GW (G0W0@r2SCAN) predicts that Sr2CaTeO6 [P21/c] (start: r²SCAN) has a theoretical energy gap of 6.2 eV. As measured, Sr2CaTeO6 (P21/c) has a band gap of 3.75 eV (monoclinic double perovskite, ceramic, UV-vis diffuse reflectance).